Simulation summary

orthorhombic BN [Fmm2, No. 42] (+2% biaxial strain in the (010) plane) was studied in rev-vdW-DF2 (remark: without LO-TO splitting), where its highest-frequency Γ mode without LO–TO splitting equals 1235 cm-1. When unstrained BN (hexagonal, AA' stacking, P63/mmc) is measured, the highest zone-centre phonon is 1367 cm⁻¹ (infrared spectroscopy). Within HSE06+BSE, monoclinic SiO$_{2}$ [C2, No. 5] (+0.75% uniaxial strain along [100]) is found to have a lowest direct exciton binding energy of 1.600 eV and a BSE refractive index at 589 nm of 1.494. In experiments on unstrained SiO2 (phase not stated), the refractive index is 1.54 (powder, filler pigment). In experiments on unstrained SiO2 (α-quartz, P3121), the exciton binding energy is 0.6 eV (single crystal, approximate, absorption edge minus first exciton peak). TaNb2AlB8 [P6/mmm] was studied in PET-OMAD-S (machine-learned potential), where its lowest Γ-point phonon frequency excluding acoustic modes (imaginary reported as negative) equals 96.50 cm-1. AuPS2 [Pm] was studied in r2SCAN+D4, where its hole effective mass m$_{h}$* harmonically averaged over directions equals 0.826 mₑ. orthorhombic Zr$_{2}$ScPt$_{3}$Pd$_{3}$In$_{3}$ [Imm2, No. 44] was studied in DFT-r2SCAN, where its avg. distance from Zr to its 8 NNs equals 2.838 Å. BaSrSb2As2 [Pm] was studied in DFT-r2SCAN (remark: doubtful), where its density of states within about 0.2 eV of the Fermi energy equals 0.271 states/eV per atom. Within DFT-r2SCAN, Ta2Zr3 [Fmmm] is found to have a lowest Γ-point phonon frequency excluding acoustic modes (imaginary reported as negative) of 18.14 cm-1. Within DFT (LDA), orthorhombic V$_{4}$N [Cmmm, No. 65] (remark: doubtful: it includes the strain energy of another functional's geometry) is found to have a ΔH$_{f}$ of -0.7 eV atom⁻¹. hexagonal BaAu [P6$_{3}$/mmc, No. 194] was studied in DFT-PBEsol (remark: without LO-TO splitting), where its highest-frequency Γ mode without LO–TO splitting equals 144 cm-1. Sn4Te4SeS [P2/m] was studied in rVV10 (remark: without LO-TO splitting), where its highest-frequency Γ mode without LO–TO splitting equals 156 cm-1. TiMo2Cu [F-43m] was studied in DFT-HSE06, where its density of states within about 0.2 eV of the Fermi energy equals 0.888 states/eV per atom and its average Fermi velocity equals 2.917 10⁵ m/s. tetragonal AuIn$_{3}$P$_{2}$Te$_{2}$ [P-4m2, No. 115] was studied in DFT-PBEsol, where its elastic constant C$_{44}$ equals 27.63 GPa, its Poisson's ratio ν$_{H}$ in the Hill approximation equals 0.342, its speed of sound (longitudinal, polycrystalline) equals 3.701 km/s, its polycrystalline shear wave velocity equals 1.816 km/s and its elastic-constant Debye temperature T$_{D}$ equals 197.9 K.